{"formula": "c-BP", "xc": "DFT (PBE)", "Poisson's ratio (Voigt–Reuss–Hill average)": 0.122, "Vickers hardness (empirical model) [GPa]": 24.52, "isotropic aggregate V_P [km/s]": 11.30, "isotropic aggregate V_S [km/s]": 7.416, "elastic Debye temperature θ_D [K]": 1064, "expt.": "Poisson's ratio = 0.19, microindentation hardness = 37 GPa (sphalerite, low-temperature form), Debye temperature = 985 K"}
{"formula": "PbCaTi2O6", "sg": "I-42m", "xc": "PBE0", "theoretical band gap [eV]": 3.75}
{"formula": "Ru2CaBaO6", "sg": "Imm2, no. 44", "case": "constrained to the BaSrRu2O6 lattice", "xc": "AM05", "total magnetic moment per atom [Bohr magnetons per atom]": 0.34}
{"formula": "Na5PF2", "sg": "P4/mmm, no. 123", "case": "under an applied pressure of 9 GPa", "xc": "PBE+D3(BJ)", "remark": "doubtful", "DOS near E_F (about ±0.2 eV) [states/eV per atom]": 0.110}
{"formula": "Al2GaInN4", "sg": "I-4, no. 82", "xc": "GW (G₀W₀@PBE)", "theoretical minimum direct band gap [eV]": 3.278}
{"formula": "Ga2Cu4Eu", "sg": "I4/mcm, no. 140", "xc": "PBE+U", "total magnetic moment per atom [Bohr magnetons per atom]": 1.02}
{"formula": "PbGeTi2O6", "sg": "P4/mmm, no. 123", "case": "under an applied pressure of 10 GPa", "xc": "DFT (LDA)", "harmonic mean of the directional hole effective masses [m0]": 0.390}
{"formula": "Al2NiTi3Hf3", "sg": "Amm2, no. 38", "xc": "RPBE", "average volume per atom [Å3/atom]": 18.5}
{"formula": "Ga5In3TeSe7", "sg": "Cm, no. 8", "xc": "PBE+D3", "theoretical minimum direct band gap [eV]": 0.443}
{"formula": "β-Sn", "sg": "I41/amd", "case": "-0.8% uniaxial strain along [110]", "xc": "PBE+D3(BJ)", "average volume per atom [Å3/atom]": 26.9, "expt.": "unstrained Sn (I41/amd): volume = 27.05 Å³/atom (diffraction)"}
{"formula": "Cu3Au-type Ir3Nb", "xc": "DFT (LDA)", "DOS near E_F (about ±0.2 eV) [states/eV per atom]": 0.415, "mean Fermi speed [10⁵ m/s]": 5.906}
{"formula": "ZrTaC2", "sg": "R-3m", "case": "+1.5% shear strain between [1-100] and [0001]", "xc": "revTPSS", "DOS near E_F (about ±0.2 eV) [states/eV per atom]": 0.283, "mean Fermi speed [10⁵ m/s]": 7.244, "strain energy per atom [meV per atom]": 2.039, "shear stress [GPa]": 3.593}
{"formula": "tetragonal WO3", "sg": "P4/nmm, no. 129", "case": "[001], [110] shear strain component = +4.5%", "xc": "PET-OMat-S (machine-learned potential)", "strain energy per atom [meV per atom]": 6.718, "shear stress [GPa]": 3.124}
{"formula": "ordered Ge0.5Si0.5O2", "sg": "Cmmm, no. 65", "case": "+1% biaxial strain parallel to (100)", "xc": "DFT (PBEsol)", "strain energy per atom [meV per atom]": 3.304, "mean in-plane normal stress in the tension-positive convention [GPa]": 6.544}
{"formula": "Bi3CoTb", "sg": "Pbcm, no. 57", "xc": "DFT (PBE)", "remark": "4f levels left out", "theoretical E_CBM − E_VBM over the mesh k-points only (may exceed the true E_g, taken as 0 if below 0.1 eV) [eV]": 0.00}
{"formula": "Mo3Nb2ZrN6", "sg": "P3m1, no. 156", "xc": "DFT (PBE)", "DOS near E_F (about ±0.4 eV) [states/eV per atom]": 0.391}